Computed values

With r2SCAN meta-GGA, we obtain for GaAl3As4 (P-43m, cubic) a highest zone-centre vibration of the computed cell of 381.7 cm⁻¹ and an energy of mixing from GaAs and AlAs in the F-43m structure of 3.005 meV/atom.
With DFT (PBEsol), we obtain for the IrRuO4 (0 1 0) surface (Cmmm, orthorhombic) (thickness t = 9.5 Å) a surface energy of 1.52 J/m2.
Calculations on the rutile TiO2 (1 1 0) surface (P4_2/mnm, tetragonal) (thickness t = 13.0 Å) with DFT (PBE) yield an electron affinity of 5.22 eV. Measurements on TiO2 (rutile, P42/mnm) find an electron affinity of 4 eV.
Calculations on the scheelite VLuO4 (0 0 1) surface (thickness t = 5.5 Å) with vdW-DF2 yield an electron affinity of 4.69 eV.
Calculations on AuSb2 (Pa-3) with r2SCAN+rVV10 yield a density of states within about 0.4 eV of the Fermi level of 0.383 states/eV per atom.
With DFT (PBEsol), we obtain for a neutral C monovacancy (next to 3 Ga and 1 Nb) in NbGaC2 (P6_3mc, hexagonal) (32-atom cell, chemical potentials of the pure elements) a formation energy of 0.43 eV.
Calculations on a F atom occupying an O lattice site in NaCl-type LaO (1 out of 16) with DFT (PBEsol) yield a substitution energy of 1.01 eV.
With r2SCAN meta-GGA, we obtain for Zr3HfC4 (Pm-3m, cubic) a density of 8.033 g/cm³, a mean distance to the nearest neighbour of 2.347 Å, a lattice constant a of 4.694 Å, a mean distance from Hf to its 6 nearest neighbours of 2.347 Å and a mean distance from Zr to its 6 nearest neighbours of 2.347 Å.
Calculations on a neutral N interstitial in AlN (F-43m) (54-atom cell) with DFT (PBEsol) yield a largest spin moment on one atom of 0.430 μB.
Calculations on a two-dimensional crystal of Al2TeSe (R3m, rhombohedral) (thickness of 3 layers) with r2SCAN+rVV10 (remark: doubtful) yield an ionization potential of 5.25 eV.
Calculations on a neutral Zr antisite on the Pb site (4-fold site) in Ti2ZrPb3O9 (Pm, monoclinic) (30-atom cell, chemical potentials of the pure elements) with PET-OMAD-S (machine-learned potential) yield a formation energy of -2.55 eV.
With r2SCAN+rVV10, we obtain for the (11-20) surface of Tl2VCS (P-6m2) (5.1 Å film) (remark: doubtful) a magnetic moment of 0.20 μB/atom.
Calculations on LaSiGeTaO8 (I-4m2, tetragonal) with DFT (PBEsol) yield a formation energy of -2.64 eV/atom.
Calculations on Si with optB88-vdW yield a volume of 20.4 Å³/atom. Experimentally, Si (Fd-3m) has a volume of 20.02 Å³/atom (diffraction).
Calculations on the α-cristobalite SiO2 (1 1 0) surface (P4_12_12, tetragonal) (thickness t = 10.5 Å) with DFT-LDA yield a calculated band gap of 2.70 eV. When bulk SiO2 (phase not stated) is measured, the band gap is 9.0 eV (indirect).
With DFT (PBEsol), we obtain for monoclinic CsH2PO4 (P2_1/m, monoclinic) a mean electronic relative permittivity of 2.452 and a long-wavelength refractive index (mean over directions) of 1.566. Experimentally, it has a refractive index of 1.508 (at 589 nm, least principal value, optical microscopy).
Calculations on In4B4N4As3P (P3m1, trigonal) with PET-OMat-S (machine-learned potential) yield an elastic constant C44 of 47.87 GPa, a highest zone-centre vibration of the computed cell of 906.8 cm⁻¹ and an energy of mixing from InBNP and InBNAs in the P3m1 structure of -0.042 meV/atom.
With PW91, we obtain for LaZn3Si2 (P6/mmm) a calculated band gap of 0.00 eV.
Calculations on TiZrPb2O6 (I4mm, tetragonal) with PW91 yield a calculated widest gap near the Fermi level of 2.201 eV and a calculated gap between filled and empty levels of 2.201 eV.
With MACE-MPA-0 (machine-learned potential), we obtain for InMo3Se3 (P6_3/m, hexagonal) a volume of 23.0 Å³/atom.
With DFT (PBE), we obtain for the NiCoGeSi (0 1 0) surface (Pmc2_1, orthorhombic) (thickness t = 5.8 Å) a work function of 4.24 eV.
With DFT (PBEsol), we obtain for a S atom occupying a Cl lattice site in matlockite-type SrFCl (1 out of 8) a net spin moment of the cell of 1 μB and a largest spin moment on one atom of 0.424 μB.
Calculations on a two-dimensional crystal of InTe with r2SCAN+D3(BJ) yield an ionization potential of 5.67 eV.
With PBE+D3(BJ), we obtain for Sn5S4Se6 (P-3m1, trigonal) a formation energy of -0.42 eV/atom.
Calculations on ZnAlGaSe4 (I-4) with DFT (PBEsol) yield a static dielectric constant of 10.0.
With WC, we obtain for the TiN (0 0 1) surface (thickness t = 8.4 Å) a calculated band gap of 0.00 eV. Experiment gives bulk TiN (rock-salt (B1), Fm-3m) a band gap of 0 eV (a metal, no gap).
Calculations on an Ag atom occupying a Cu lattice site (site 3 of 3) in η2-CuAl (C2/m, monoclinic) (1 out of 15) with r2SCAN meta-GGA yield a density of states within about 0.4 eV of the Fermi level of 0.178 states/eV per atom.
Calculations on TlLuPI (R3m, rhombohedral) with rev-vdW-DF2 yield a volume of 30.5 Å³/atom.
Calculations on HfGeSi4N8 (Pm, monoclinic) with GFN1-xTB (tight binding) (remark: doubtful) yield a hole mass (harmonic mean over directions) of 3.684 m_e.
Calculations on Mg8ZnCdO10 (C2/m) with DFT (PBEsol) yield an electron effective mass of 0.31 m_e.
Calculations on KPt2Se3 (R-3m) with WC yield a calculated widest gap near the Fermi level of 0.874 eV and a calculated gap between filled and empty levels of 0.874 eV.
With SevenNet-0 (machine-learned potential), we obtain for the MoW2Si6 (0 0 1) surface (Immm, orthorhombic) (thickness t = 9.7 Å) a surface energy of 1.94 J/m2.